Computed values

Formula; Space group; System; Functional; Average volume per atom [Å^3/atom]; measured
Zr2Ti3N5; C2/m; +2.4% uniaxial strain along [001]; PBE; 10.8; -
wurtzite zinc monoxide; #186; -; PBEsol; 11.8; volume = 11.90 Å³/atom (298 K, diffraction)
Sr2PVO6; #139; -; PBE+U; 11.0; -
KLiHI; P4mm; -1.5% biaxial strain in the (100) plane; PET-MAD-S 1.6 (machine-learned potential); 26.9; -
barium titanium tin oxide Ba3Ti2SnO9; #65; biaxially strained by +2% in the (001) plane; MACE-MPA-0 (machine-learned potential); 13.9; -
elemental iron (Fe); #139; biaxially strained by +1.6% in the (001) plane; MACE-MPA-0 (machine-learned potential); 10.5; unstrained Fe (Im-3m): volume = 11.78 Å³/atom (diffraction)
SnGeSi10; #8; biaxially strained by -3.6% in the (010) plane; MACE-MPA-0 (machine-learned potential); 20.8; -
hafnium titanium vanadium nitride Hf2Ti2VN5; #12; biaxially strained by +2% in the (001) plane; r2SCAN; 10.6; -